When Pt₂Ta₃ZrGe₄ (Cm) (uniaxially strained by +0.5% along [001]) is calculated with DFT-PBEsol, the density of states within about 0.2 eV of the Fermi level is 0.377 states/eV per atom, the energy relative to the unstrained cell is 0.072 meV/atom and the uniaxial stress, positive in tension is 0.423 GPa.
When Ru₄ZrHf₃ (C2/m) is calculated with hybrid DFT (HSE06), the density of states within about 0.4 eV of the Fermi level is 0.161 states/eV per atom.
When Pb3CdS3Se (R3m) is calculated with DFT-PBEsol, the volume is 25 Å³/atom.
We ran DFT (r2SCAN) on Cu₃Ni₄ (I4/mmm) (+1.5% equibiaxial strain in (001), other strain components zero) and found that its density of states within about 0.2 eV of the Fermi level is 0.915 states/eV per atom, its spin polarisation near the Fermi level is -62.64 %, its largest spin moment on one atom is 0.691 μB, its energy relative to the unstrained cell is 5.671 meV/atom and its mean in-plane stress, positive in tension is 5.483 GPa.
When SnSi₃O₈ (C2) (+1.5% isotropic strain within the (001) plane) is calculated with DFT (r2SCAN) (remark: doubtful), the hole mass (harmonic mean over directions) is 4.499 m_e.
We ran DFT (r2SCAN) on an atomically thin sheet of MoWS₃Se and found that its lowest optical phonon at the zone centre (negative if imaginary) is 127.4 cm⁻¹.
When AgPd₂Mo (P4/mmm) (16 GPa) is calculated with DFT-PBEsol, the density of states within about 0.2 eV of the Fermi level is 1.118 states/eV per atom, the mean Fermi velocity is 2.714 10⁵ m/s, the spin polarisation near the Fermi level is 32.42 % and the largest spin moment on one atom is 1.770 μB.
We ran PET-OMat-S+D3(BJ) (machine-learned potential) on CS2 (Pnma) and found that its volume is 26 Å³/atom.
When Ni₂Co₃Rh (Amm2) is calculated with DFT-PBEsol, the density of states within about 0.2 eV of the Fermi level is 0.999 states/eV per atom, the spin polarisation near the Fermi level is -47.38 %, the shear modulus (Hill average) is 110.6 GPa, the Young's modulus (Hill average) is 287.6 GPa, the largest spin moment on one atom is 1.802 μB and the Poisson's ratio (Hill average) is 0.300.
We ran r²SCANh on Al7PSb6 (I-4m2) (+1.5% uniaxial strain along [100], other dimensions held) and found that its calculated band gap is 1.5 eV.
When Zn₂Cd₅Te₇ (R3m) is calculated with DFT-PBEsol, the mean electron effective mass is 0.06 m_e.
We ran PET-OMat-S (machine-learned potential) on Ta8NiC4S8 (R-3m) (+1% biaxial strain in the (0001) plane) and found that its energy relative to the unstrained cell is 2.827 meV/atom and its mean in-plane stress, positive in tension is 2.904 GPa.
We ran LDA (VWN) on Pd2AuTe6 (P-31m) and found that its density of states within about 0.2 eV of the Fermi level is 0.531 states/eV per atom.
When Mn₇S₂Te₅ (R3m) is calculated with DFT (r2SCAN), the largest spin moment on one atom is 4.529 μB.
We ran GFN1-xTB (tight binding) on tetradymite-type Bi₂Se₂Te (+4.5% equibiaxial strain in (112̄0), other strain components zero) and found that its energy relative to the unstrained cell is 19.12 meV/atom and its mean in-plane stress, positive in tension is 1.942 GPa.
When HfZr3Ni2Ge2Si2 (Cm) (-4.5% biaxial strain in the (010) plane, other dimensions held) is calculated with DFT (LDA), the density of states within about 0.2 eV of the Fermi level is 0.508 states/eV per atom.
When ScCs₂I₅ (P4/mmm) (uniaxially strained by -1.5% along [001]) is calculated with optB86b-vdW (remark: doubtful), the hole mass (harmonic mean over directions) is 0.961 m_e.
When Ca2YSe3 (P-3m1) (on the lattice of Ca2YS3) is calculated with hybrid DFT (HSE06), the elastic constant C33 is 141.7 GPa, the elastic constant C44 is 81.47 GPa, the Poisson's ratio (Hill average) is 0.275, the longitudinal speed of sound in a polycrystal is 5.769 km/s, the transverse speed of sound in a polycrystal is 3.212 km/s and the elastic Debye temperature is 379.3 K.
We ran DFT-PBEsol on double perovskite strontium aluminum tantalate (Fm3̄m) (uniaxially strained by +2% along [110]) and found that its median energy of the optical transitions is 8.828 eV, its energy relative to the unstrained cell is 3.967 meV/atom and its uniaxial stress, positive in tension is 5.537 GPa.
When Rh₃Hf₂Y₂ (R3̄m) is calculated with SevenNet-0 (machine-learned potential), the elastic constant C44 is 27.79 GPa, the Poisson's ratio (Hill average) is 0.399, the longitudinal speed of sound in a polycrystal is 3.413 km/s, the transverse speed of sound in a polycrystal is 1.398 km/s and the elastic Debye temperature is 168.6 K.
When Co₂Cr₄CAs (P3̄m1) (lattice fixed to that of Cr₄Zn₂CAs) is calculated with DFT-PBEsol, the elastic constant C13 is 75.82 GPa, the elastic constant C33 is 250.0 GPa, the elastic constant C44 is 61.63 GPa, the largest spin moment on one atom is 0.732 μB, the Poisson's ratio (Hill average) is 0.302 and the longitudinal speed of sound in a polycrystal is 5.337 km/s.
When BeMg3S4 (I-42m) (on the lattice of BeCd3S4) is calculated with GLLB-SC, the hole mass (harmonic mean over directions) is 0.771 m_e.
We ran vdW-DF-cx on C₄H₉Cl₂F₃O₃PSeSb (P2₁/c) (lattice fixed to that of C₄H₉Cl₂F₃O₃PSSb) and found that its mean electron effective mass is 2.18 m_e.
We ran DFT (r2SCAN) on T-yttrium niobate (6 GPa) and found that its calculated band gap is 4.3 eV. Experiment gives YNbO4 (C2/c) an optical gap of 4.4 eV (at an unstated temperature, from Tauc plots of transmittance, on a single crystal).